Computed values

DFT (PBEsol) predicts that a substitutional In impurity at the Cd site (InCd) in ZnHg2CdTe4 (I-4) (1 in 4) has an a-axis length of 6.422 Å, a c-axis lattice parameter of 12.80 Å, an average distance from the dopant site to its 4 nearest neighbors of 2.853 Å and a ΔV/V (per-atom volumes) of 1.143 %.
DFT (PBE) gives Zr substituting for Nb in ScTaNb2Re2 (Imm2) (8.33% Zr) an a-axis length of 5.300 Å, a b-axis lattice constant of 5.485 Å, a c-axis lattice parameter of 7.525 Å, an average distance from the dopant site to its 6 nearest neighbors of 2.734 Å and a ΔV/V (per-atom volumes) of 0.562 %.
DFT (PBEsol) predicts that a substitutional Sn impurity at the P site (SnP) in Ga3PAs2 (Imm2) (1 in 5) has an a-axis length of 3.992 Å, a b-axis lattice constant of 11.87 Å, a c-axis lattice parameter of 5.649 Å, an average distance from the dopant site to its 4 nearest neighbors of 2.566 Å and a ΔV/V (per-atom volumes) of 2.448 %.
As measured, CsCNS (Pnma) has a = 7.978, b = 6.332, c = 8.332 Å (diffraction, on the paper's own axes). DFT (PBEsol) predicts that CsCNS (Pnma) has an a-axis length of 7.944 Å, a b-axis lattice constant of 6.244 Å and a c-axis lattice parameter of 8.263 Å.
DFT (PBEsol) predicts that Hf4C3N (Cmmm) has an a-axis length of 6.483 Å, a b-axis lattice constant of 9.165 Å and a c-axis lattice parameter of 3.242 Å.
DFT (PBE) gives a substitutional As impurity at the Sn site (AsSn) (next to 2 Ge and 2 Si) in Sn3Si3Ge10 (Imm2) (1 in 6) an a-axis length of 8.326 Å, a b-axis lattice constant of 8.312 Å, a c-axis lattice parameter of 11.65 Å, an average distance from the dopant site to its 4 nearest neighbors of 2.568 Å and a ΔV/V (per-atom volumes) of -0.782 %.
DFT (PBE) gives a substitutional Cd impurity at the Ga site (CdGa) in AlGaB2N4 (P3m1) (1 in 4) an a-axis length of 2.889 Å, a c-axis lattice parameter of 9.689 Å, an average distance from the dopant site to its 4 nearest neighbors of 2.082 Å and a ΔV/V (per-atom volumes) of 2.163 %.
DFT (r2SCAN) gives a substitutional In impurity at the Zn site (InZn) in ZnCdSeTe (R3m) (1 in 7) an a-axis length of 4.363 Å, a c-axis lattice parameter of 21.46 Å, an average distance from the dopant site to its 4 nearest neighbors of 2.841 Å and a ΔV/V (per-atom volumes) of 2.778 %.
PBE+D3(BJ) gives Hf2SSe2Te (Cm) an a-axis length of 14.09 Å, a b-axis lattice constant of 3.719 Å, a c-axis lattice parameter of 6.451 Å, a mass per unit volume of 7.447 g/cc, an average nearest-neighbor distance of 2.636 Å and a lattice parameter β (conventional cell) of 117.1 degrees.
Experiment gives TiCs2Ge3O9 (P63/m) a = 7.191, c = 10.36 Å (diffraction). DFT (PBE) predicts that TiCs2Ge3O9 (P63/m) has an a-axis length of 7.318 Å and a c-axis lattice parameter of 10.55 Å.
DFT (PBE) predicts that Pb substituting for In in zinc-blende InSb (F-43m) (1 in 16) has an a-axis length of 6.667 Å, an average distance from the dopant site to its 4 nearest neighbors of 2.982 Å and a ΔV/V (per-atom volumes) of 1.260 %.
DFT (PBEsol) gives W substituting for Mo (site 1 of 2) in TaMo3N4 (C2/m) (8.33% W) an a-axis length of 12.39 Å, a b-axis lattice constant of 2.862 Å, a c-axis lattice parameter of 4.915 Å, an average distance from the dopant site to its 6 nearest neighbors of 2.169 Å and a ΔV/V (per-atom volumes) of 0.076 %.
DFT (PBE) gives K2NaScF6 (P4/mmm) an a-axis length of 6.134 Å, a c-axis lattice parameter of 4.279 Å, a mass per unit volume of 2.683 g/cc, an average nearest-neighbor distance of 2.245 Å and an average distance from K to its 12 nearest neighbors of 3.057 Å.
DFT (PBEsol) predicts that a substitutional Er impurity at the Ti site (ErTi) in titania (Pnma) (1 in 8) has an a-axis length of 6.036 Å, a b-axis lattice constant of 3.781 Å, a c-axis lattice parameter of 9.090 Å, an average distance from the dopant site to its 5 nearest neighbors of 2.089 Å and a ΔV/V (per-atom volumes) of 4.818 %.
DFT (r2SCAN) predicts that Ga3Al2AsSb4 (Imm2) has an a-axis length of 4.287 Å, a b-axis lattice constant of 4.292 Å, a c-axis lattice parameter of 30.18 Å, a mass per unit volume of 4.934 g/cc, an average nearest-neighbor distance of 2.609 Å and an average distance from Ga to its 4 nearest neighbors of 2.625 Å.
DFT (PBE) gives Fe8CN (Fm-3m) an a-axis length of 7.576 Å.
DFT (r2SCAN) gives a substitutional C impurity at the N site (CN) in zinc-blende indium(III) nitride (1 in 16) an a-axis length of 5.013 Å, an average distance from the dopant site to its 4 nearest neighbors of 2.173 Å and a ΔV/V (per-atom volumes) of 0.498 %.
DFT (PBE) predicts that ZnCdSe2 (P3m1) has an a-axis length of 4.207 Å, a c-axis lattice parameter of 6.954 Å, a mass per unit volume of 5.230 g/cc, an average nearest-neighbor distance of 2.538 Å and an average distance from Cd to its 4 nearest neighbors of 2.651 Å.
DFT (PBEsol) predicts that Sn substituting for Mo in NbMoN2 (P-6m2) (1 in 9) has an a-axis length of 2.952 Å, a c-axis lattice parameter of 5.492 Å, an average distance from the dopant site to its 6 nearest neighbors of 2.351 Å and a ΔV/V (per-atom volumes) of 2.243 %.
DFT (PBE) predicts that a substitutional Hf impurity at the Fe site (HfFe) in a sheet of iron(III) chloride (1 in 8) has an a-axis length of 6.233 Å, a z_max − z_min of the atomic positions of 2.831 Å, an average distance from the dopant site to its 6 nearest neighbors of 2.461 Å and a ΔA_atom/A_atom of 1.246 %.
DFT (PBEsol) predicts that Y2LaN3 (P-3m1) has an a-axis length of 3.519 Å and a c-axis lattice parameter of 8.685 Å.
DFT (PBE) predicts that a substitutional B impurity at the Si site (BSi) in Ge3Si3N8 (R3) (1 in 6) has an a-axis length of 9.372 Å, a c-axis lattice parameter of 5.748 Å, an average distance from the dopant site to its 4 nearest neighbors of 1.629 Å and a ΔV/V (per-atom volumes) of -2.413 %.
DFT (PBE) gives Al2PtIr (P4/mmm) an a-axis length of 2.898 Å and a c-axis lattice parameter of 6.805 Å.
PBE+D3(BJ) gives TiHfS2Se2 (Pm) an a-axis length of 5.824 Å, a b-axis lattice constant of 3.545 Å, a c-axis lattice parameter of 6.137 Å, a mass per unit volume of 5.878 g/cc, an average nearest-neighbor distance of 2.491 Å and a lattice parameter β (conventional cell) of 90.07 degrees.
DFT (PBEsol) gives a substitutional As impurity at the Se site (AsSe) in HgCdSSe (P3m1) (1 in 9) an a-axis length of 4.215 Å, a c-axis lattice parameter of 6.964 Å, an average distance from the dopant site to its 4 nearest neighbors of 2.563 Å and a ΔV/V (per-atom volumes) of -0.232 %.
Experimentally, CaSO4 (P6222) has a = 6.969, c = 6.3 Å (diffraction). DFT (PBEsol) gives soluble anhydrite (calcium sulphate) (P6222) an a-axis length of 6.977 Å and a c-axis lattice parameter of 6.259 Å.
DFT (PBEsol) predicts that SnCuAuAg (P3m1) has an a-axis length of 4.171 Å, a c-axis lattice parameter of 5.068 Å, a mass per unit volume of 10.59 g/cc, an average nearest-neighbor distance of 2.572 Å and a min. internuclear distance of 2.514 Å.
In experiments on CdO (Fm-3m), a = 4.695 Å (NaCl type, slightly oxygen-deficient, about CdO0.995) and the density is 8.15 g/cm³ (rock-salt). DFT (PBEsol) gives cadmium(II) oxide (Fm-3m) an a-axis length of 4.707 Å, a mass per unit volume of 8.178 g/cc, an average nearest-neighbor distance of 2.354 Å and a min. internuclear distance of 2.354 Å.
DFT (PBE) gives a substitutional Ti impurity at the Hf site (TiHf) in NbTaHfC3 (P-3m1) (1 in 6) an a-axis length of 3.197 Å, a c-axis lattice parameter of 15.64 Å, an average distance from the dopant site to its 6 nearest neighbors of 2.246 Å and a ΔV/V (per-atom volumes) of -0.974 %.
DFT (PBEsol) predicts that a substitutional Ge impurity at the P site (GeP) (next to 3 Al and 1 Ga) in AlGaP2 (R3m) (under -2.4% of biaxial strain in the (0001) plane ({111} on the underlying cubic axes), 1 in 16) has an a-axis length of 3.765 Å, a c-axis lattice parameter of 38.60 Å, an average distance from the dopant site to its 4 nearest neighbors of 2.407 Å and a ΔV/V (per-atom volumes) of 0.893 %.
DFT (PBEsol) predicts that Al3InSc2N6 (P31m) has an a-axis length of 5.685 Å and a c-axis lattice parameter of 5.354 Å.
DFT (PBE) gives V substituting for Zr in ZrTi3N4 (Cmmm) (1 in 4) an a-axis length of 6.105 Å, a b-axis lattice constant of 8.627 Å, a c-axis lattice parameter of 3.056 Å, an average distance from the dopant site to its 6 nearest neighbors of 2.153 Å and a ΔV/V (per-atom volumes) of -1.918 %.